Simulation summary

Formula & Symmetry & System & Functional & Remark & Result \\
\hline
CdAs2O6 & P-31m & - & HSE & or more & HSE06 minimum direct CB1–CB2 splitting near the CBM 3 eV \\
Zr4TiN & C2/m & - & r²SCAN & - & heat of formation -0.67 eV atom⁻¹ \\
Li3Ga2N3 & P63mc & - & a calculation of effective masses (r2SCAN on HSE06's structure, without spin-orbit coupling) & - & mean hole effective mass mh* 1.75 m_0; mh* along the lightest direction 1.18 m_0; hole density-of-states effective mass 4.16 m_0; splitting between the top two valence bands at the VBM 0.00 eV; minimum VB1–VB2 splitting over states near the VBM 0.00 eV; depth of the highest opposite-spin valence state below the valence band maximum 0.00 eV \\
InAsO3 & R-3 & - & r2SCAN+rVV10 & - & net magnetization 0.00 μB/atom \\
Ir2B & Pnnm & - & r²SCAN & - & crystallographic density Dx 17.68 g/cm3; signed distance to the hull of all other phases (positive above) 132 meV atom⁻¹; cohesive energy (E_coh) 6.88 eV atom⁻¹; density of states at the Fermi energy 0.43 per eV per atom \\
Cs3ZnBr5 & I4/mcm & - & r²SCAN & - & net magnetization 0.00 μB/atom \\
Al8OsW11O48 & P1 & - & r2SCAN0 & - & computed energy gap 3.48 eV \\
Cu3O4 & Cmmm & (100) surface & r2SCAN+U+rVV10 & - & work function φ 6.74 eV \\
KIr3O6 & P63/m & (0001) slab & r²SCAN & - & surface energy σ 0.32 J/m2 \\
MgZnP2Se6 & P21 & (1 3 -1) slab & r2SCAN+rVV10 & - & surface energy σ 0.34 J/m2 \\
Nb2WRe5N12 & Amm2 & - & r²SCAN & - & mean surface energy of the equilibrium morphology 1.71 J/m2; flatness of the equilibrium crystal habit 1.01; elongation ratio of the Wulff shape 1.06; Wulff shape sphericity Ψ 0.95; E_form (5 nm NP) -0.228 eV atom⁻¹ \\
Sc2PtIn & P4/mmm & - & r²SCAN & - & volume per atom 20.2 Å3/atom \\
NaBa4Lu3H6O6 & P21/c & site: Lu1 & an estimate of Ce³⁺'s light (PBEsol ΔSCF and a learned potential's force constants, scaled to measurement) & - & estimated Ce³⁺ 5d→4f emission energy 1.04 eV \\
Hf3InPbB4 & P3m1 & - & r²SCAN & - & crystallographic density Dx 11.38 g/cm3; signed distance to the hull of all other phases (positive above) 59 meV atom⁻¹; cohesive energy (E_coh) 6.18 eV atom⁻¹; density of states at the Fermi energy 0.23 per eV per atom \\
LaMgCo4 & F-43m & (1 0 0) slab & r²SCAN & - & surface energy σ 1.16 J/m2 \\
Na2Mg4GaAlTe8 & P1 & - & HSE & - & computed energy gap 2.53 eV \\